Computed values

According to MACE-MPA-0 (machine-learned potential), ZrMoN2 (P4/mmm, tetragonal) has a Voigt–Reuss–Hill shear modulus of 91.30 GPa, an E_Hill of 247.3 GPa, an elastic modulus C11 of 395.7 GPa, an elastic modulus C12 of 289.7 GPa, an elastic modulus C13 of 155.2 GPa and an elastic modulus C33 of 553.1 GPa.
According to vdW-DF-cx, B20 manganese monosilicide (P213, cubic) (-0.5% biaxial strain in the (001) plane) has a theoretical bandgap energy of 0.00 eV. Measurements on unstrained MnSi (P213) find a band gap of 0 eV (a metal, no gap).
At the DFT-PBE level, wurtzite silicon carbide (remark: without LO-TO splitting) shows a top zone-centre optical mode of 815 cm-1. Measurements on SiC (3-layer polytype, F-43m) find a highest zone-centre phonon of 795 cm⁻¹ (Raman).
At the rigid-ion Morse (force field) level, Ca2ZrTiO6 (P4/mmm) shows a lowest Γ-point phonon frequency excluding acoustic modes (imaginary reported as negative) of -197.9 cm-1.
According to BLYP, SnC3 (P-4m2) has a V/N of 11.2 Å³ per atom.
According to DFT (r2SCAN), orthorhombic perovskite sodium zinc fluoride (remark: doubtful) has a reciprocal of the direction-averaged inverse hole effective mass of 1.613 m_0.
According to DFT (r2SCAN), a 2D slab of ordered InSe0.5S0.5 has an electron effective mass of 0.23 m_0.
At the DFT (LDA) level, WMoC (R3m, rhombohedral) shows a D(E) averaged from about 0.2 eV below to about 0.2 eV above EF of 0.495 states/eV per atom and an average band velocity magnitude at EF of 5.785 10⁵ m/s.
At the DFT-PBEsol level, HgTiCO (P3m1, trigonal) (on the lattice of HgZrCO) shows a mean nearest-neighbour distance of 1.963 angstrom and a Ti-site bond length averaged over the 4 nearest neighbours of 2.062 angstrom.
According to EAM (force field), Fe2CoPt2Cu3 (Pmm2, orthorhombic) has a B0 of 157 GPa.
At the PET-OMat-S (machine-learned potential) level, lithium selenide (Li2Se) (Fm-3m, cubic) shows an aggregate compressional wave velocity VP of 5.035 km s⁻¹, a transverse wave speed cT in a polycrystalline solid of 2.950 km s⁻¹ and a θD^el of 371.6 K.
At the DFT-PBE level, ordered PbHf0.5Ti0.5O3 (P4mm, tetragonal) (at 5 GPa) shows a unit-cell edge length a of 4.010 angstrom, a unit-cell edge length c of 8.223 angstrom, a ρ_calc of 9.250 g/cm³, a mean nearest-neighbour distance of 2.080 angstrom, a shortest bond length from Hf to its first coordination sphere of 1.976 angstrom and a longest Hf–neighbour distance in the first coordination sphere of 2.036 angstrom.